Computed values

r²SCAN+rVV10 gives Hg2Mo3Br8 [P-1] a formation energy of -0.65 eV/atom.
r²SCAN+rVV10 gives Ca₂As₂O₇ [C2] a volume of 14.2 Å³/atom.
DFT (r2SCAN) predicts that Zr6Sn16TaMoO48 [P-31m] has a bulk modulus of 202 GPa.
DFT (r2SCAN) gives the (1 0 1̄) surface plane of AgCuO₂ [C2/m] a work function of 5.61 eV.
r²SCAN+rVV10 gives MgGaAlTe₄ [I4̄] a formation energy of -0.63 eV/atom.
DFT (r2SCAN) gives Lu₂Al₂C₃ [R3̄m] a volume of 13.1 Å³/atom.
DFT (r2SCAN) predicts that the (0 1 2) surface plane of Sc₁₇Ti₄Ta₄C₂₁ [P1̄] has a surface energy of 2.06 J/m2.
As measured, Tb2CdS4 (Th3P4 type, I-43d) has a density of 5.89 g/cm³ (X-ray density). DFT (r2SCAN) predicts that Tb₂CdS₄ [Fd3̄m] has a density of 5.17 g/cm³ and an energy above competing phases of 6 meV/atom.
DFT (r2SCAN) predicts that Co₂Ta₅O₁₄ [P4₂/mnm] has a density of 8.59 g/cm³, an energy above competing phases of 41 meV/atom, a cohesive energy of 6.96 eV/atom and a states at Fermi level of 0.34 per eV per atom.
hybrid DFT (HSE06) gives AgZn₂InSe₄ [I4̄2m] a theoretical least direct gap of 1.49 eV, a theoretical band gap with spin-orbit coupling of 1.37 eV, a density of 5.43 g/cm³ and an energy above competing phases of 15 meV/atom.
r²SCAN+U, scaled to measurement gives Tl₂SrCdF₆ [Pmma] (ion: Mn2+, site: Sr) an energy of Mn²⁺'s emission from r2SCAN+U of 2.15 eV.
DFT (r2SCAN) predicts that AlSn₃I₅Cl₄ [P3̄] has a magnetic moment of 0.00 μB/atom.
DFT (r2SCAN) gives the (202̄1) surface plane of Ca₂₇SiC₂₆Se₉ [P3m1] (remark: may be polar) a surface energy of 0.85 J/m2.
hybrid DFT (HSE06) gives GeS₂ [Fd3̄m] a theoretical least direct gap of 1.36 eV.
r²SCAN+rVV10 predicts that Cs5Cu3Sn2S8 [P1] has a density of 4.07 g/cm³, an energy above competing phases of 62 meV/atom and a cohesive energy of 3.57 eV/atom.
DFT (r2SCAN) gives the (0001) surface plane of Hf₃N [R3̄m] a surface energy of 2.08 J/m2.
r²SCAN, quasi-harmonic to first order gives LiCuAl [P3m1] a mean linear thermal expansion at 300 K by r2SCAN of 19.0 10⁻⁶/K, a mean Grüneisen parameter at 300 K by r2SCAN of 1.61 and a thermal pressure coefficient at 300 K by r2SCAN of 4.42 MPa/K.
DFT (r2SCAN) gives Nb₃Co₄Be₇B [Fm3̄m] a volume of 10.2 Å³/atom.
DFT (r2SCAN) predicts that Mg₂Ni₃Pt [P6₃/mmc] (remark: the magnetic order is undecided) has a magnetic moment of 0.13 μB/atom.
DFT-PBEsol predicts that Cs₂Ga₂Te₅ [C2/c] has a volume of 39.6 Å³/atom.
DFT (r2SCAN) gives HfZr₂Ni₂ [P4/mbm] a magnetic moment of 0.00 μB/atom.
DFT (r2SCAN) gives CsSc₆Te₈ [P2/m] a surface energy of the lowest termination of the easiest face of 0.16 J/m² and a work function of the lowest termination of the easiest face of 1.22 eV.
DFT (r2SCAN) gives the (0 1 1) surface plane of Mn₄Rh₆O₁₉ [P1̄] a surface energy of 1.70 J/m2.
r²SCAN+U+rVV10 gives Na₂Cu(SO₄)₂ [C2/m] a theoretical band gap of 2.33 eV.
DFT-PBEsol gives the (1 0 1) surface plane of Zr₄BN [Imma] a work function of 4.21 eV.
DFT (r2SCAN) gives the (2 0 1) surface plane of Pt₃InSn₅ [C2/m] a surface energy of 0.71 J/m2.
DFT (r2SCAN) gives the (1 1 2) surface plane of CrTi₂N₃ [P4/nmm] a work function of 3.35 eV.
When Ti6O11 (C2/m) is measured, the volume is 11.48 Å³/atom (diffraction). PBEsol, at 300 K with vibrations predicts that Ti6O11 [C2/m] has a volume at 300 K with vibrations by PBEsol of 11.13 Å³ per atom.
DFT (r2SCAN) predicts that YTaN₂ [P6₃/mmc] has a density of 10.26 g/cm³, an energy above competing phases of 26 meV/atom, a cohesive energy of 7.03 eV/atom and a states at Fermi level of 0.02 per eV per atom.
DFT (r2SCAN) gives CsPr₅Ru₉Ir₃Si₁₀Sb₂ [Pmm2] a volume of 19.2 Å³/atom.
r²SCAN+rVV10 gives CeTeBr [Pnma] a density of 5.51 g/cm³, an energy above competing phases of 43 meV/atom and a cohesive energy of 4.67 eV/atom.
r²SCAN+rVV10 gives AgAu₂In₃O₆ [C2/m] a volume of 14.6 Å³/atom.